Calculated properties

We ran MACE-MPA-0+D3(BJ) (machine-learned potential) on ordered W₀.₅Mo₀.₅SeTe (P6̄m2) (+1.2% isotropic strain within the (0001) plane) and found that its atomic volume is 22.8 A^3/atom.
We ran MACE-MPA-0 (machine-learned potential) on ordered Ga₃.₅Al₀.₅NP₃ (R3m) and found that its B0 is 89 GPa.
When europium digermanide (P6/mmm) (+2% isotropic strain within the (0001) plane) is calculated with DFT-LDA, the atomic volume is 21.9 A^3/atom.
When titanium orthosilicate (I4₁md) (+1.5% biaxial (100) strain at constant perpendicular cell length) is calculated with GLLB-SC (remark: doubtful), the average electron effective mass is 3.19 mₑ.
We ran GGA-PBE on ZrGeSiO₆ (P2) (at a pressure of 10 GPa) and found that its average electron effective mass is 0.64 mₑ.
We ran MACE-MPA-0 (machine-learned potential) on CoIn₂Ni (P4/mmm) and found that its formation enthalpy is 0.01 eV per atom.
When LuTaO4 (P21/c) is calculated with GGA-PBEsol (remark: doubtful), the average electron effective mass is 1.54 mₑ.
We ran MACE-MPA-0 (machine-learned potential) on lithium magnesium borate (C2/c) (remark: without LO-TO splitting) and found that its highest Γ-point phonon frequency is 1242 cm⁻¹.
We ran r²SCAN on silver(II) oxide (P4₂/mmc) (-0.75% isotropic strain within the (001) plane) and found that its average DOS within approximately ±0.2 eV of the Fermi level is 0.447 states/eV per atom, its mean Fermi speed is 3.513 10⁵ m/s, its strain-induced change in total energy is 0.700 meV/atom and its direction-averaged in-plane stress σip (positive for tension) is -0.803 GPa.
We ran GGA-PBEsol on A15 V₃Ge (uniaxial strain ε = +2% along [111]) and found that its average DOS within approximately ±0.2 eV of the Fermi level is 1.480 states/eV per atom, its strain-induced change in total energy is 2.157 meV/atom and its applied uniaxial stress (σ > 0 for tension) is 2.925 GPa.
We ran GGA-PBEsol on AgNiAsCl (R3m) (+1.5% biaxial strain in the (0001) plane, other dimensions held) and found that its average DOS within approximately ±0.2 eV of the Fermi level is 0.691 states/eV per atom, its mean Fermi speed is 2.702 10⁵ m/s, its strain-induced change in total energy is 3.032 meV/atom and its direction-averaged in-plane stress σip (positive for tension) is 1.925 GPa.
We ran GGA-PBE on Fe4Pd (R-3m) and found that its average DOS within approximately ±0.2 eV of the Fermi level is 0.920 states/eV per atom, its electron spin polarization in an energy window around EF is -66.17 % and its maximum site-projected spin moment is 2.737 Bohr magnetons.
We ran GGA-PBEsol on ordered In₀.₅Ga₀.₅P₀.₅Sb₀.₅ (P3m1) (+1.2% isotropic strain within the (0001) plane) and found that its lowest zone-center optical phonon frequency (negative if imaginary) is 43.28 cm⁻¹.
Measurements on unstrained Cu2O (Pn-3m) find a volume of 12.96 Å³/atom (diffraction). We ran GGA-PBE on cuprite (cuprous oxide) (+1.6% isotropic strain within the (110) plane) and found that its atomic volume is 13.4 A^3/atom.
When Sr₂ZrPbO₆ (P4/mmm) is calculated with GGA-PBE, the average electron effective mass is 0.30 mₑ.
We ran GGA-PBEsol on GeO2 (Pccn) (+3% biaxial strain in the (001) plane) and found that its average electron effective mass is 0.37 mₑ.